Formula  Symmetry  Case  Functional  Remark  Result  measured
Nb5Cr  No. 65  -  r²SCAN  -  heat of formation 0.1 eV per atom  -
ordered Sc0.5Al0.5N  No. 160  (11-20) in-plane biaxial strain of -3%  DD-PBE0  -  computed direct band gap 4.327 eV  -
K3RbBeP2  No. 160  -  r2SCAN0  -  computed band-gap energy 2.7 eV  -
Pb4CdSTe4  R-3m  +1.6% biaxial strain in the (0001) plane, other dimensions held  HSE  -  computed band-gap energy 1.0 eV  -
MgZn5Te6  No. 156  (10-10) in-plane biaxial strain of +0.8%  r²SCAN  -  mean atomic volume 30 Å³/atom  -
LiCuSc2Te4  No. 121  -  SevenNet-0 (machine-learned potential)  -  mean atomic volume 33 Å³/atom  -
ordered Sc0.25In0.375Ga0.375N  No. 156  -  GGA-PBEsol  -  heat of formation -0.6 eV per atom  -
Mg2TaN3  No. 36  -  DD-r2SCANH  -  computed direct band gap 5.004 eV  -
Sc2RuNi  No. 123  -  PET-OMAD-S (machine-learned potential)  -  bulk modulus B 123 GPa  -
HfTi2N2  No. 71  -  HISS  -  min. optical phonon freq. at Γ (imag. as negative) 156.4 1/cm  -
Hg2Mn3S2Te3  No. 160  -  PET-OMat-S (machine-learned potential)  not the ground state  G_VRH 11.31 GPa; VRH Young's modulus 30.92 GPa; C11 54.40 GPa; C12 28.81 GPa; C13 29.06 GPa; C33 68.83 GPa  -
InGa2AsSb2  No. 156  -  HSE  -  DOS near EF (about ±0.2 eV) 0.042 states/eV per atom  -
Na2Ag2Al  No. 71  -  HSE12s  -  computed band-gap energy 0.0 eV  -
FeCoS2  No. 115  at the lattice parameters of MnCoS2  r2SCAN+rVV10  -  computed band-gap energy 0.0 eV  -
Nb2TaMo3  No. 99  -  HSEsol  -  computed band-gap energy 0.0 eV  -
ordered In0.25Al0.75P0.75Sb0.25  No. 156  -  LDA  doubtful  effective mass of electrons 0.34 m0  -
Ru4PtAl5  No. 123  -  HSE  -  min. optical phonon freq. at Γ (imag. as negative) 67.19 1/cm  -
Ba2IrNiO6  No. 225  -  rMGGAC  -  largest on-site spin moment 1.788 μB  -
PdCu3  No. 139  -  GGA-PBEsol  -  electrical resistivity at 300 K 2 uOhm cm  -
ordered Pb2CdSe2.5Te0.5  No. 164  -  MACE-MPA-0 (machine-learned potential)  -  heat of formation -0.5 eV per atom  -
ordered Sc0.5In0.5N  No. 160  -  GGA-PBEsol  -  mean atomic volume 15 Å³/atom  -
ZnGa2SnN4  No. 25  -  mBJ  doubtful  hole effective mass (harmonic mean over directions) 0.972 m0  -
Ba4Y3LuO10  No. 8  (010) in-plane biaxial strain of -1%  DSH+SOC  -  computed direct band gap 5.525 eV  -
ordered Sn0.5Ge0.2Si0.3  No. 160  P = 3 GPa  GGA-PBEsol  -  mean atomic volume 26 Å³/atom  -
BaS2  Immm  -  r2SCAN+D3(BJ)  -  mean atomic volume 30 Å³/atom  BaS2 (C2/c): volume = 29.04 Å³/atom (diffraction)
TaW2Mo2  No. 139  -  PBEsol+SOC  -  DOS near EF (about ±0.2 eV) 0.364 states/eV per atom  -
BaSnTeO6  No. 188  -  GGA-PBEsol  -  mean atomic volume 16 Å³/atom  -
HfSiGe2O8  No. 12  -  r²SCAN  -  min. optical phonon freq. at Γ (imag. as negative) 44.67 1/cm  -
Ta2Ni4Al3Ge3  I4/mmm  -  GGA-PBEsol  -  DOS near EF (about ±0.4 eV) 0.338 states/eV per atom  -
Rb2PbZnF6  No. 225  at the lattice parameters of Rb2CdZnF6  DD-RSH-CAM  -  computed direct band gap 8.282 eV  -
ordered Hg0.4Zn0.6S0.4Te0.6  No. 44  uniaxial [100] strain of -2%  HSE12+SOC  -  computed direct band gap 0.730 eV; E_strained − E_unstrained 2.192 meV atom⁻¹; uniaxial stress (tension positive) -1.296 GPa  -
HfPdGeSi  No. 31  at the lattice parameters of TiPdGeSi  GGA-PBEsol  -  DOS near EF (about ±0.2 eV) 0.372 states/eV per atom  -